Computed values

With HSE06@PBE, we obtain for O6 Si2 Zr1 (space group C2) (+1% uniaxial strain parallel to [100]) a computed E$_{g}$^dir of 7.084 eV.
Calculations on ordered Ge$_{0.5}$Sn$_{0.5}$C (space group P-6m2) with DFT-LDA yield a computed E$_{g}$^dir of 1.540 eV.
Calculations on ordered Si$_{0.5}$Ge$_{0.5}$O$_{2}$ (space group I4$_{1}$md) with HSE06+D3(BJ)-ATM yield a computed E$_{g}$^dir of 5.078 eV.
Calculations on disodium acetylide (space group I4$_{1}$/acd) ((001) plane strained biaxially by +2.25%, remaining dimensions unchanged) with GLLB-SC yield a computed E$_{g}$^dir of 6.625 eV.
Calculations on ordered ZnS$_{0.75}$Se$_{0.25}$ (space group P3m1) (biaxially strained by +1.5% in the (0001) plane) with GGA-PBE yield a computed E$_{g}$^dir of 1.673 eV.
Calculations on h-BN (space group P63/mmc) (+2.4% uniaxial strain along [11-20], other dimensions held) with B3LYP yield a computed E$_{g}$^dir of 5.092 eV. Measurements on BN (hexagonal (h-BN), P63/mmc) find a smallest direct gap of 6.45 eV (film, doped, 300 K, photocurrent excitation spectroscopy).
Calculations on wurtzite magnesium monoxide with HSE06@PBE yield a computed E$_{g}$^dir of 5.057 eV. In the lab, MgO (Fm-3m) shows a band gap of 8.0 eV (probably optical gap).
With GW (G₀W₀@PBE), we obtain for rock-salt barium monoselenide (space group Fm-3m) a computed E$_{g}$^dir of 3.435 eV. In the lab, BaSe (Fm-3m) shows a smallest direct gap of 3.66 eV (NaCl structure, 2 K, at X).
With PBE0@PBE, we obtain for ZnTa2O6 (space group P42/mnm) (-1.6% uniaxial strain along [110]) a computed E$_{g}$^dir of 5.373 eV. In the lab, unstrained ZnTa2O6 (Pbcn) shows a band gap of 4.36 eV.
Calculations on ordered Hf$_{0.75}$Zr$_{0.25}$O$_{2}$ (space group P-42m) (biaxially strained by -3.6% in the (001) plane) with HSE06@PBE yield a computed E$_{g}$^dir of 6.496 eV.
With HSE06@PBE, we obtain for olivine-type Mg$_{2}$SnS$_{4}$ (uniaxial ε_[010] = +2.4%, ε$_{⊥}$ = 0) a computed E$_{g}$^dir of 3.053 eV. When unstrained Mg2SnS4 (orthorhombic, Pnma) is measured, the band gap is 2.05 eV (approximate).
With GW (G₀W₀@PBE), we obtain for YNbO4 (space group P-4m2) a computed E$_{g}$^dir of 3.209 eV. When YNbO4 (monoclinic fergusonite, C2/c) is measured, the band gap is 4.55 eV (powder, UV-vis diffuse reflectance).
With HSE, we obtain for a sheet of Sc2 Se2 Te1 (keeping the Ga$_{2}$Se$_{2}$Te lattice) a computed E$_{g}$^dir of 2.036 eV.
With PBE0@PBE, we obtain for SnSSe (space group R3m) (+1.6% uniaxial strain along [1-100], other dimensions held) a computed E$_{g}$^dir of 1.979 eV.
Calculations on Cd3 Se2 Te1 (space group P6$_{3}$mc) with GGA-PBEsol (remark: doubtful: the gap is so narrow that the bands may be crossed or inverted) yield a computed E$_{g}$^dir of 0.122 eV.
Calculations on ordered CuGa$_{0.5}$Al$_{0.5}$O$_{2}$ (space group C2/m) (biaxially strained by -1.5% in the (001) plane) with PBE+D3(BJ) yield a computed E$_{g}$^dir of 1.450 eV.
Calculations on wurtzite lithium fluoride (biaxially strained by -1% in the (0001) plane) with GW (G₀W₀@PBE) yield a computed E$_{g}$^dir of 12.12 eV. In the lab, unstrained LiF (rock-salt, Fm-3m) shows a band gap of 14.0 eV (approximate).
Calculations on yttrium sesquioxide (space group R-3c) (biaxially strained by -2.4% in the (11-20) plane) with GGA-PBE yield a computed E$_{g}$^dir of 4.502 eV. Measurements on unstrained Y2O3 (Ia-3) find a band gap of 5.6 eV (approximate).
Calculations on Hf3 S5 Se1 (space group P3m1) with HSE06@PBE yield a computed E$_{g}$^dir of 2.317 eV. As measured, Hf3 S5 Se1 (alloy, P-3m1) has a band gap of 1.73 eV (300 K, optical absorption edge).
With HSE06@PBE, we obtain for ordered CsSnCl$_{1.5}$Br$_{1.5}$ (space group P4mm) (uniaxial ε_[100] = +1.6%, ε$_{⊥}$ = 0) a computed E$_{g}$^dir of 1.143 eV. Measurements on unstrained CsSnCl1.5Br1.5 (alloy, Pm-3m) find a band gap of 2.26 eV (diffuse reflectance).
Calculations on ordered InGa$_{0.5}$Al$_{0.5}$O$_{3}$ (space group R3) (+2.25% uniaxial strain parallel to [0001]) with GGA-PBE yield a computed E$_{g}$^dir of 1.918 eV.
With HSE, we obtain for Al1 Ga1 In1 P3 (space group P3m1) a computed E$_{g}$^dir of 1.855 eV.
Calculations on Al1 Ga5 P6 (space group Pm) (biaxially strained by -1.5% in the (001) plane) with GGA-PBEsol yield a computed E$_{g}$^dir of 1.330 eV.
With HSEsol, we obtain for Hf1 K1 La1 O6 Pb1 (space group F-43m) a computed E$_{g}$^dir of 4.338 eV.